{"compound": "WS2", "space_group": "P6_3/mmc", "method": "GFN1-xTB (tight binding)", "V/N [Å³/atom]": 17, "experimental value": "volume 17.68 Å³/atom (diffraction)"}
{"compound": "Pb2AlTaO6", "space_group": "P4/mmm", "method": "MACE-MPA-0 (machine-learned potential)", "V/N [Å³/atom]": 13}
{"compound": "rock-salt ZrN", "method": "DFT-PBE", "V/N [Å³/atom]": 12, "experimental value": "volume 11.99 Å³/atom (diffraction)"}
{"compound": "Ti2Ag", "space_group": "I4/mmm", "system": "ε_biax = +1% in the (001) plane", "method": "EAM (force field)", "V/N [Å³/atom]": 18}
{"compound": "PbSiSb2", "space_group": "R3m", "method": "PBE+D3(BJ)", "V/N [Å³/atom]": 35}
{"compound": "LiPbN", "space_group": "P42/mmc", "system": "at 4.5 GPa", "method": "PET-MAD-S 1.6 (machine-learned potential)", "V/N [Å³/atom]": 16}
{"compound": "hcp Tl", "method": "CHGNet 0.3.0 (machine-learned potential)", "V/N [Å³/atom]": 32, "experimental value": "volume 28.57 Å³/atom (297 K, diffraction)"}
{"compound": "SnWO5", "space_group": "Pmn2_1", "system": "-1.2% [001] uniaxial strain", "method": "DFT-PBEsol", "V/N [Å³/atom]": 14}
{"compound": "Al2WMo", "space_group": "C2/m", "method": "rSCAN", "V/N [Å³/atom]": 15}
{"compound": "MoSeS", "space_group": "P-3m1", "method": "r²SCAN+D3(BJ)", "V/N [Å³/atom]": 19}
{"compound": "Zr3Fe4Sb2", "space_group": "P-62m", "system": "at p = 3 GPa", "method": "DFT-PBEsol", "V/N [Å³/atom]": 16}
{"compound": "Sr3Ti2HfO9", "space_group": "P4/mmm", "system": "+2.25% biaxial strain in the (001) plane", "method": "PET-OMat-S (machine-learned potential)", "V/N [Å³/atom]": 13}
{"compound": "NdOI", "space_group": "P4/nmm", "system": "at p = 4 GPa", "method": "MACE-MPA-0+D3(BJ) (machine-learned potential)", "V/N [Å³/atom]": 22}
{"compound": "InGaAl2N4", "space_group": "P-42m", "system": "+0.8% [001] uniaxial strain", "method": "DFT-PBEsol", "V/N [Å³/atom]": 12}
{"compound": "AgAuSe", "space_group": "Fddd", "method": "DFT-PBEsol", "V/N [Å³/atom]": 22}
{"compound": "PbTiO2S", "space_group": "Amm2", "method": "DFT (LDA)", "V/N [Å³/atom]": 15}
{"compound": "CdZnSi2O6", "space_group": "R3", "system": "+1% [1-100] uniaxial strain", "method": "CHGNet 0.3.0 (machine-learned potential)", "V/N [Å³/atom]": 11}
{"compound": "Co2AgCu2", "space_group": "R-3m", "system": "ε_biax = +2.4% in the (0001) plane", "method": "DFT-r2SCAN", "V/N [Å³/atom]": 13}
{"compound": "SnMoS3Se", "space_group": "P3m1", "system": "at 1.5 GPa", "method": "optB88-vdW", "V/N [Å³/atom]": 21}
{"compound": "CdZn2Se3", "space_group": "P3m1", "system": "+1.5% [11-20] uniaxial strain", "method": "DFT-PBE", "V/N [Å³/atom]": 26}
{"compound": "Cs2PdF6", "space_group": "Fm-3m", "system": "+1% [111] uniaxial strain", "method": "DFT-PBEsol", "V/N [Å³/atom]": 20, "experimental value": "unstrained Cs2PdF6 (Fm-3m): volume 20.25 Å³/atom (diffraction)"}
{"compound": "ZnHgSSe", "space_group": "Pmm2", "system": "ε_biax = -3% in the (001) plane", "method": "SCAN", "V/N [Å³/atom]": 23}
{"compound": "GeSi3O8", "space_group": "C2/m", "method": "vdW-DF-C09", "V/N [Å³/atom]": 8}
{"compound": "Al2TaSbO8", "space_group": "Cm", "method": "DFT-PBE", "V/N [Å³/atom]": 12}
{"compound": "Co2HfO5", "space_group": "Cmcm", "method": "PBE+U", "V/N [Å³/atom]": 12}
{"compound": "ZrPt2Se6", "space_group": "P-3m1", "method": "GFN1-xTB (tight binding)", "remark": "doubtful: it relaxed to a cell whose proportions differ from the given one's by over 8%", "V/N [Å³/atom]": 20}
{"compound": "SbNiSe3", "space_group": "C2/m", "system": "at p = 4.5 GPa", "method": "r²SCAN+rVV10", "V/N [Å³/atom]": 21}
{"compound": "ZrTi5", "space_group": "P-6m2", "system": "at 10 GPa", "method": "WC", "V/N [Å³/atom]": 16}
{"compound": "1T-SnSe2", "method": "PBE+D3(BJ)", "V/N [Å³/atom]": 25, "experimental value": "volume 25.64 Å³/atom (diffraction)"}
{"compound": "WCoGe", "space_group": "P-62m", "method": "DFT-PBE", "V/N [Å³/atom]": 14}
{"compound": "Ga2PBr", "space_group": "P4/mmm", "method": "SevenNet-0 (machine-learned potential)", "V/N [Å³/atom]": 21}
{"compound": "TiCoNiSi6", "space_group": "P3m1", "system": "+2% [11-20] uniaxial strain", "method": "DFT-PBE", "V/N [Å³/atom]": 14}